defect chalcopyrite manganese thiogallate / HSE06 / calculated VBM–CBM gap: 3.6 eV; vs experiment: band gap = 3.75 eV (single crystal, along c, spectroscopic ellipsometry)
rhombohedral molybdenum disulphide / r2SCAN+rVV10 / S vacancy formation energy E_vac at the surface: 0.90 eV
KBi(CO3)2 (space group C2/c), (110) surface / r2SCAN / surface formation energy: 0.3 J/m2
B2 WMo (space group Pm-3m) / r2SCAN / calculated VBM–CBM gap: 0.0 eV
SrAgSF (space group P4/nmm) / r2SCAN+rVV10 / volume per atom: 18 Å^3/atom
Sr3Pt2Zn (space group Pnma), neutral Pt vacancy / PBEsol / ΔM_tot per vacancy: 0.00 Bohr magnetons
K2HgSnSe4 (space group I-42m) / the study of doping limits (r2SCAN+rVV10, against HSE06's band edges) / E_CBM − E_pin for n-type doping: 0.345 eV
Ti6Ni7Ga16 (space group Fm-3m), (100) surface, without spin polarization / r2SCAN / surface formation energy: 1.5 J/m2